Calculated properties

At the strained cells' stresses (r2SCAN+rVV10) level, Na3P (P63/mmc) shows a longitudinal (P-wave) modulus fed into AMSET of 51 GPa.

According to r2SCAN, chalcopyrite BeSiAs<sub>2</sub> (I-42d) has a κ<sub>ph</sub>,a (300 K, r2SCAN BTE) of 123.53 W/m-K, a phonon thermal conductivity along b at room temperature from r²SCAN Boltzmann transport calculations of 123.53 W/m-K, a κ<sub>ph</sub> ∥ c (300 K, BTE, r2SCAN) of 124.89 W/m-K, a MFP below which phonons contribute 50% of κ<sub>lat</sub> at room temperature (r²SCAN, BTE) of 383.8 nm, a direction-averaged phonon thermal conductivity of the isotopically pure crystal at room temperature from the Boltzmann transport equation with r2SCAN of 125.18 W/m-K and a 4ph scattering rate Γ<sub>4ph</sub> normalised by the total rate for heat-carrying modes at room temperature (BTE with r2SCAN force constants) of 13.8 %.

At the r2SCAN level, the (110) surface of MnRh3 (Pm-3m) shows a surface energy per unit area of 2.3 J/m2.

At the HSE06 level, CdZn3S4 (Pmn21) shows a calculated min. direct gap of 2.96 eV, a ρ of 4.27 g/cc and an E<sub>compound</sub> − E<sub>competing</sub> phases of 8 meV/atom. Experimentally, Cd0.25Zn0.75S (alloy, P63mc) has a band gap of 3.2 eV (film, optical absorption).

At the PBEsol level, TlPaO<sub>3</sub> (thallium protactinium oxide) (Pm-3m) shows a mean atomic volume of 16 Å3/atom.

According to r2SCAN, the (211) surface plane of Ni<sub>2</sub>Zn<sub>3</sub>Si (nickel zinc silicide) (Fd-3m) (nonmagnetic calculation) has a surface energy per unit area of 1.6 J/m2.

According to strained cells' stresses (r2SCAN), AgZnGaS<sub>3</sub> (silver zinc gallium sulfide) (C222) (temperature: 300, bands: hse06, carriers: holes, doping: 19) has a longitudinal (P-wave) modulus fed into AMSET of 105 GPa.

According to r2SCANh, LiNb<sub>8</sub>O<sub>10</sub> (lithium niobium oxide) (I4<sub>1</sub>/amd) has a mean atomic volume of 12 Å3/atom.

According to r2SCAN, Sc<sub>2</sub>ZrO<sub>5</sub> (scandium zirconium oxide) (Pnma) has a clamped-ion permittivity ε<sub>∞</sub> computed with the r2SCAN functional of 5.25.

According to r2SCAN, the Ti-W compound Ti<sub>3</sub>W<sub>13</sub> (Amm2) has a calculated band gap E<sub>g</sub> of 0.0 eV.

At the r2SCAN+rVV10 level, the Ta-Co-Ga compound TaCo<sub>3</sub>Ga<sub>2</sub> (P-3m1) shows a ρ of 11.10 g/cc, an E<sub>compound</sub> − E<sub>competing</sub> phases of 34 meV/atom, an atomisation energy per atom of 5.19 eV per atom and a density of states at the Fermi level of 0.21 per eV per atom.

At the HSE06 level, Ag<sub>2</sub>CdSiTe<sub>2</sub>Se<sub>2</sub> (C2) shows a calculated band gap E<sub>g</sub> of 1.6 eV.

According to a learned potential, quasi-harmonic to first order, on a structure that the potential relaxed and DFT didn't, V<sub>2</sub>Ru<sub>2</sub>Ge (vanadium ruthenium germanide) (R-3m) has an orientationally averaged coefficient of linear thermal expansion α at room temperature from a machine-learned interatomic potential of 7.7 10⁻⁶/K, an average linear CTE (300–1000 K, MLIP) of 8.2 10⁻⁶/K, a mean Grüneisen constant at room temperature using a machine-learned force field of 1.90, a thermal pressure coefficient at room temperature from a machine-learning potential of 5.41 MPa/K, an a-axis CTE at room temperature (MLIP) of 7.7 10⁻⁶/K and an α<sub>b</sub> (300 K, MLIP) of 7.7 10⁻⁶/K.

At the Meep, on r2SCAN with the gap of ABINIT's r2SCAN level, Ca2MnO4 (I4/mmm) (gap: own, wavelength: 248, period: 100, width: 30, height: 150) shows a wire-grid polarizer extinction ratio at 248 nm of 11.7 dB and a transmittance of the wire-grid polariser at a wavelength of 248 nm of 59 %.

According to r2SCAN, Ni<sub>5</sub>Si<sub>3</sub> (nickel silicide) (P6<sub>3</sub>/mcm) has a r2SCAN electron-phonon resistivity at room temperature in the lowest-resistivity direction, including any SOC correction of 21.68 μΩ cm.

At the r2SCAN level, the Re-Co compound Re<sub>3</sub>Co (P6<sub>3</sub>/mmc) shows a maximum magnetic moment on an individual atom of 0.83 μ_B, a saturation magnetisation μ_0M_s of 0.14 T, an abs((N_↑ − N_↓)/(N_↑ + N_↓)) at E<sub>F</sub> of 41 % and an energy of the lowest non-ferromagnetic order relative to the ferromagnetic state of 11 meV per magnetic atom.